Benchmark for C8N2F4 (P212121)

Volume: calculated: r2SCAN+rVV10 12.53 Å³/atom | lab: 13.27 Å³/atom (100 K, diffraction)